Ga4TeSe2S (R3m), +3% biaxial strain in the (0001) plane | PBE+D3(BJ) | a 3.928 Å | lattice parameter c 46.48 Å | density 4.783 g cm⁻³ | nearest-neighbor distance averaged over all atoms 2.490 Å | shortest Ga–neighbor distance in the first coordination shell 2.441 Å | longest Ga–neighbour distance in the first coordination sphere 2.635 Å
HfZrC2 (R-3m) | DFT (PBEsol) | a 3.280 Å | lattice parameter c 16.07 Å | density 9.776 g cm⁻³ | nearest-neighbor distance averaged over all atoms 2.313 Å | shortest Zr–neighbor distance in the first coordination shell 2.331 Å | longest Zr–neighbour distance in the first coordination sphere 2.331 Å
Ge2Si3 (C2/m), -2.4% biaxial strain in the (001) plane | DFT (PBEsol) | a 19.84 Å | b-axis lattice constant 3.820 Å | lattice parameter c 5.620 Å | density 3.714 g cm⁻³ | nearest-neighbor distance averaged over all atoms 2.349 Å | shortest Si–neighbor distance in the first coordination shell 2.325 Å
SbTaS4 (Cm, monoclinic), pressure: 4.5 GPa | PBE+D3(BJ) | a 11.35 Å | b-axis lattice constant 3.368 Å | lattice parameter c 6.223 Å | density 6.146 g cm⁻³ | nearest-neighbor distance averaged over all atoms 2.466 Å | shortest Ta–neighbor distance in the first coordination shell 2.403 Å
WCu intermetallic (P4/mmm, tetragonal), (001) biaxial strain, ε = -2% | DFT (PBEsol) | a 2.566 Å | lattice parameter c 4.078 Å | density 15.30 g cm⁻³ | nearest-neighbor distance averaged over all atoms 2.566 Å | shortest Cu–neighbor distance in the first coordination shell 2.566 Å | longest Cu–neighbour distance in the first coordination sphere 2.729 Å
Cu6CoO4 (P42/nmc) | PBE+U | a 7.069 Å | lattice parameter c 5.327 Å
TiRuO3 (R3c), at 10 GPa | DFT (r2SCAN) | a 4.785 Å | lattice parameter c 14.94 Å | density 6.622 g cm⁻³ | nearest-neighbor distance averaged over all atoms 1.945 Å | shortest Ti–neighbor distance in the first coordination shell 1.926 Å | longest Ti–neighbour distance in the first coordination sphere 2.080 Å
Mg2CrGaO5 (P63/mmc) | PBE+U | a 3.263 Å | lattice parameter c 22.05 Å
scandium aluminum nitride (Sc4AlN5) (R-3m, rhombohedral), +2.4% [0001] uniaxial strain | DFT (PBEsol) | a 3.101 Å | lattice parameter c 38.87 Å | density 4.261 g cm⁻³ | nearest-neighbor distance averaged over all atoms 2.200 Å | shortest N–neighbor distance in the first coordination shell 2.128 Å | longest N–neighbour distance in the first coordination sphere 2.232 Å
indium gallium arsenide (InGa2As3) (I-4m2, tetragonal) | DFT (PBEsol) | a 4.098 Å | lattice parameter c 17.48 Å | density 5.418 g cm⁻³ | nearest-neighbor distance averaged over all atoms 2.491 Å | shortest Ga–neighbor distance in the first coordination shell 2.467 Å | longest Ga–neighbour distance in the first coordination sphere 2.474 Å
In4Te2SeS (Cm, monoclinic), (100) biaxial strain, ε = -0.75% | DFT (PBE) | a 11.88 Å | b-axis lattice constant 6.924 Å | lattice parameter c 8.289 Å | density 5.555 g cm⁻³ | nearest-neighbor distance averaged over all atoms 2.810 Å | shortest Se–neighbor distance in the first coordination shell 2.659 Å
barium calcium iron oxide (BaCaFe4O7) (Cc, monoclinic) | PBE+U | a 6.559 Å | b-axis lattice constant 10.99 Å | lattice parameter c 10.48 Å | β angle of the conventional unit cell 90.40 deg
silver antimonide (Ag3Sb) (Pm-3m, cubic) | DFT (PBEsol) | a 4.204 Å | density 9.950 g cm⁻³ | nearest-neighbor distance averaged over all atoms 2.973 Å | shortest Sb–neighbor distance in the first coordination shell 2.973 Å | longest Sb–neighbour distance in the first coordination sphere 2.973 Å [observed: Ag3Sb (dyscrasite): density 9.75 g/cm³ (calculated from measured cell, X-ray cell)]
lead nickel nitride (Pb2NiN2) (I4/mmm, tetragonal) | DFT (PBEsol) | a 3.787 Å | lattice parameter c 11.67 Å | density 9.944 g cm⁻³ | nearest-neighbor distance averaged over all atoms 2.007 Å
Mo2Se3Te (P3m1, trigonal), (0001) biaxial strain, ε = -0.5% | PBE+D3(BJ) | a 3.315 Å | lattice parameter c 12.99 Å | density 7.475 g cm⁻³ | nearest-neighbor distance averaged over all atoms 2.559 Å | shortest Se–neighbor distance in the first coordination shell 2.524 Å | longest Se–neighbour distance in the first coordination sphere 2.537 Å
iron cobalt nickel boride (Fe2CoNiB4) (Pm, monoclinic), (010) biaxial strain, ε = +2% | DFT (PBEsol) | a 4.017 Å | b-axis lattice constant 2.928 Å | lattice parameter c 5.309 Å | density 7.248 g cm⁻³ | nearest-neighbor distance averaged over all atoms 1.947 Å | shortest Co–neighbor distance in the first coordination shell 2.100 Å
CrAsPO7 (P21, monoclinic) | PBE+U | a 4.883 Å | b-axis lattice constant 8.161 Å | lattice parameter c 7.114 Å | β angle of the conventional unit cell 104.9 deg
barium scandium niobium oxide (Ba2ScNbO6) (P4/mmm, tetragonal) | DFT (r2SCAN) | a 4.116 Å | lattice parameter c 8.305 Å | density 6.002 g cm⁻³ | nearest-neighbor distance averaged over all atoms 2.173 Å | shortest Nb–neighbor distance in the first coordination shell 1.939 Å | longest Nb–neighbour distance in the first coordination sphere 2.058 Å
tungsten carbide (P63mc, hexagonal) | DFT (r2SCAN) | a 3.158 Å | lattice parameter c 11.76 Å | density 12.80 g cm⁻³ | nearest-neighbor distance averaged over all atoms 2.000 Å | shortest C–neighbor distance in the first coordination shell 1.992 Å | longest C–neighbour distance in the first coordination sphere 2.058 Å [observed: WC (hexagonal, P-6m2): density 15.77 g/cm³ (X-ray density)]
TlSbO2 (P4mm, tetragonal), (001) biaxial strain, ε = -2.25% | PBE+D3(BJ) | a 3.715 Å | lattice parameter c 5.306 Å | density 8.120 g cm⁻³ | nearest-neighbor distance averaged over all atoms 2.194 Å | shortest Tl–neighbor distance in the first coordination shell 2.522 Å | longest Tl–neighbour distance in the first coordination sphere 2.522 Å
MoCo9 intermetallic (P-6m2, hexagonal) | DFT (PBEsol) | a 2.512 Å | lattice parameter c 20.01 Å | density 9.508 g cm⁻³ | nearest-neighbor distance averaged over all atoms 2.440 Å | shortest Co–neighbor distance in the first coordination shell 2.429 Å | longest Co–neighbour distance in the first coordination sphere 2.623 Å
yttrium aluminum nitride (Y2AlN3) (C2/m, monoclinic) | DFT (r2SCAN) | a 10.47 Å | b-axis lattice constant 4.735 Å | lattice parameter c 6.621 Å | density 5.251 g cm⁻³ | nearest-neighbor distance averaged over all atoms 2.174 Å | β angle of the conventional unit cell 108.0 deg
weberite-type Y3TaO7 (C2221, orthorhombic), -1% [010] uniaxial strain | DFT (PBEsol) | a 7.486 Å | b-axis lattice constant 10.33 Å | lattice parameter c 7.418 Å | density 6.478 g cm⁻³ | nearest-neighbor distance averaged over all atoms 2.086 Å | shortest Ta–neighbor distance in the first coordination shell 1.926 Å [observed: Y3TaO7 (C2221): a = 7.424, b = 10.476, c = 7.452 Å (diffraction, on the paper's own axes)]
orthorhombic La-123 | DFT (r2SCAN) | a 3.881 Å | b-axis lattice constant 3.926 Å | lattice parameter c 11.76 Å | density 6.638 g cm⁻³ | nearest-neighbor distance averaged over all atoms 2.105 Å | shortest O–neighbor distance in the first coordination shell 1.854 Å [observed: a = 3.923, c = 11.782 Å (La-123 structure, X-ray diffraction, on the paper's own axes)]